Computed values

Calculations on the indium telluride InTe (C2/m, monoclinic) (-3% equibiaxial strain in (001)) with PBEsol+D3(BJ) (remark: doubtful: the gap is so narrow that the bands may be crossed or inverted) yield a theoretical band gap of 0.10 eV. In the lab, unstrained InTe (tetragonal TlSe-type, I4/mcm) shows a band gap of 0.4 eV (77 K, scanning tunnelling spectroscopy).

Calculations on MgMnOS (Cm) (+1.2% uniaxial strain along [100]) with DFT-PBE yield a largest spin moment on one atom of 4.125 μB, an energy relative to the unstrained cell of 0.506 meV/atom and a uniaxial stress, positive in tension of 1.126 GPa.

Calculations on TaNbCo3Cu3 (P-6m2) (+1.2% biaxial strain in the (11-20) plane) with DFT-PBEsol yield a volume of 12.3 Å³ per atom.

Calculations on Y2Au2MgSn (P3m1) with DFT-PBE yield a density of states within about 0.2 eV of the Fermi level of 0.776 states/eV per atom.

With WC, we obtain for MnSnBi (Fmmm) (-1.5% biaxial strain in the (010) plane) a net moment of 1.00 μB per atom.

With PET-MAD-S 1.6 (machine-learned potential), we obtain for ferroelectric TaLiO3 (R3c, rhombohedral) a volume of 10.5 Å³ per atom. In experiments on it, the volume is 10.56 Å³/atom (diffraction).

Calculations on FeAs2 (Pnnm) with HSEsol yield a theoretical band gap of 1.28 eV. Measurements on it find a band gap of 0.2 eV (marcasite/loellingite type, 300 to 550 K, thermal gap, from slope Eg/2kT, resistivity vs temperature).

With DFT-PBE, we obtain for B2 FeCo (1.5 GPa) a net moment of 2.30 μB per atom. When FeCo (CsCl type (B2), Pm-3m) at ambient pressure is measured, the saturation moment per atom is 2.35 μB (atomically ordered).

Calculations on the tantalum oxide Ta2O5 (Pbam, orthorhombic) with DFT-PBE yield an energy relative to the Pmmn structure of 56.74 meV/atom.

Calculations on TiNbCN (P4/mmm) with DFT-PBEsol yield a bulk modulus of 308 GPa.

With DFT-PBE, we obtain for the vanadium molybdenum carbide VMoC (P3m1, trigonal) a lattice constant a of 2.982 Å, a lattice constant c of 4.576 Å, a density of 7.485 g/cm³, a mean distance to the nearest neighbour of 2.056 Å, a shortest distance from V to its first shell of neighbours of 2.028 Å and a longest distance from V to its first shell of neighbours of 2.028 Å.

Calculations on AlP (Pa-3) (on the lattice of AlAs) with DFT-HSE06 yield a theoretical band gap of 1.56 eV. When unstrained AlP (F-43m) is measured, the band gap is 2.45 eV (300 K).

Calculations on the copper aluminum chloride CuAlCl4 (P-42c, tetragonal) (+1.5% [001]/[110] shear strain) with DFT-PBEsol yield a mean distance to the nearest neighbour of 2.181 Å, a shortest distance from Cl to its first shell of neighbours of 2.157 Å and a longest distance from Cl to its first shell of neighbours of 2.297 Å.

Calculations on FeCo2Pt (Pmm2) (+1.6% uniaxial strain along [010]) with DFT (LDA) yield a density of states within about 0.2 eV of the Fermi level of 0.997 states/eV per atom, a spin polarisation near the Fermi level of -47.19 % and a largest spin moment on one atom of 2.625 μB.

With PET-OMat-S (machine-learned potential), we obtain for MnFe2Ni9 intermetallic (Cmmm, orthorhombic) (+1.5% equibiaxial strain in (100)) an energy relative to the unstrained cell of 5.674 meV/atom and a mean in-plane stress, positive in tension of 5.345 GPa.

Calculations on the indium gallium aluminum phosphide In2GaAlP4 (P-42m, tetragonal) with MACE-MPA-0 (machine-learned potential) yield a bulk modulus of 81 GPa.

Calculations on the lithium manganese telluride LiMn2Te4 (Fd-3m, cubic) (ferromagnetically ordered) with DFT (LDA) (remark: doubtful: the average over energy may be far from the value at the Fermi level itself, and can even change the other way) yield a spin polarisation near the Fermi level of 11.60 %.

With r2SCAN+rVV10, we obtain for HfSn2GeO8 (Pm) a lowest optical phonon at the zone centre (negative if imaginary) of 43.61 cm⁻¹.

Calculations on the yttrium scandium nitride YSc2N3 (P-3m1, trigonal) with PET-OMAD-S (machine-learned potential) yield a lowest optical phonon at the zone centre (negative if imaginary) of 151.9 cm⁻¹.

Calculations on the yttrium aluminum oxide YAlO3 (R-3c, rhombohedral) (+1% equibiaxial strain in (0001)) with DFT-PBEsol yield a lattice constant a of 5.309 Å, a lattice constant c of 12.53 Å, a density of 5.337 g/cm³, a mean distance to the nearest neighbour of 1.968 Å, a shortest distance from Al to its first shell of neighbours of 1.900 Å and a longest distance from Al to its first shell of neighbours of 1.900 Å. Measurements on YAlO3 (orthorhombic, Pnma) find a density of 5.35 g/cm³ (single crystal, undoped).

Calculations on Ba2ZrTiO6 (P4/mmm) (+1% biaxial strain in the (001) plane) with MACE-MPA-0+D3(BJ) (machine-learned potential) yield a volume of 14.2 Å³ per atom.

With PET-MAD-S 1.6 (machine-learned potential), we obtain for NaInClI (P4/mmm) a shear modulus (Hill average) of 6.68 GPa, a Young's modulus (Hill average) of 17.88 GPa, an elastic constant C11 of 23.97 GPa, an elastic constant C12 of 16.87 GPa, an elastic constant C13 of 9.61 GPa and an elastic constant C33 of 47.40 GPa.

Calculations on Mn3Ga (Pm-3n) with PET-OMat-S (machine-learned potential) yield a volume of 11.6 Å³ per atom.

With DFT-PBE, we obtain for RbFeTe2 (C2/c) a mean distance from the Rb site to its 8 nearest neighbours of 3.844 Å.

Calculations on Zn6SSe5 (R3, rhombohedral) with DFT-r2SCAN yield a mean electron mass of 0.14 electron masses.

With PBE+D3(BJ), we obtain for SnSSe (Cm, monoclinic) ((100)-plane biaxial strain: +2.4%, cell clamped out of plane) a mean distance to the nearest neighbour of 2.641 Å, a shortest distance from Sn to its first shell of neighbours of 2.583 Å and a longest distance from Sn to its first shell of neighbours of 2.757 Å.

Calculations on RuCuHg2 intermetallic (P4/mmm, tetragonal) (using the CoCuHg2 cell parameters) with BLYP yield a density of states within about 0.2 eV of the Fermi level of 0.776 states/eV per atom, a mean Fermi velocity of 3.803 10⁵ m/s, a spin polarisation near the Fermi level of -33.11 % and a largest spin moment on one atom of 0.624 μB.

Calculations on SnSi7C8 (P3m1, trigonal) with DFT-PBEsol yield a lattice constant a of 3.139 Å, a lattice constant c of 20.63 Å, a density of 3.881 g/cm³ and a mean distance to the nearest neighbour of 1.896 Å.

Calculations on AgIn2 intermetallic (Fm-3m, cubic) with AM05 yield a lowest optical phonon at the zone centre (negative if imaginary) of 111.8 cm⁻¹.

Calculations on NbWS2Se2 (P3m1) (-0.8% biaxial strain in the (0001) plane) with GFN1-xTB (tight binding) yield a theoretical band gap of 0.00 eV.

With DFT-PBE, we obtain for rutile MnF2 (P42/mnm) (on the lattice of FeF2) a mean distance to the nearest neighbour of 2.039 Å and a mean distance from the Mn site to its 6 nearest neighbours of 2.098 Å.

Calculations on hexagonal MoP ([11-20] axis strained uniaxially by -3%) with DFT (LDA) yield a volume of 13.8 Å³ per atom. In experiments on unstrained MoP (P-6m2), the volume is 14.35 Å³/atom (diffraction).